Calculations on a sheet of InGaS2 (P63mc) (4 layers) with r2SCAN+D4 yield a directional harmonic mean hole mass ⟨1/m_h*⟩⁻¹ of 4.760 m₀.
When CaMoO4 (I41/a) is measured, the formation enthalpy is -369.5 kcal/mol (298 K). With LDA, we obtain for CaMoO4 (I41/a) a heat of formation of -2.85 eV per atom.
In the lab, InAs (F-43m) shows an ionisation energy of 5.42 eV. Calculations on the (10-10) surface of wurtzite InAs (P63mc) (7.4 Å film) with PBEsol yield an E_vac − E_VBM of 4.92 eV.
Calculations on a film with its surfaces parallel to the (100) planes of HfTiO4 (~8 Å thick, outermost O replaced by S) with r2SCAN yield an E_vac − E_VBM of 7.65 eV.
Calculations on an ultrathin sheet of HfSeTe (P3m1) (2-layer stack) with PBE+D3(BJ) (remark: doubtful) yield a work function of 4.85 eV.
Calculations on Mg2ZnPd (Fm-3m) with PBE yield an atomic volume of 16.8 Å3/atom.
In the lab, AlCl3 (C2/m) shows a = 5.914, b = 10.234, c = 6.148 Å (diffraction structure refinement, on the paper's own axes). Calculations on AlCl3 (C2/m) (biaxially strained by -1.5% in the (001) plane) with PBE+D3(BJ) yield a cell length a of 5.846 Å, a b lattice parameter of 10.12 Å and a cell length c of 6.154 Å.
With TPSS, we obtain for neutral antisite Mo on the Zr sublattice (site 1 of 2) in HfZr2MoB8 (Pmmm) (24 atoms per supercell, pure elements as reference) (remark: doubtful: it includes the strain energy of another functional's geometry) a formation energy of 2.22 eV.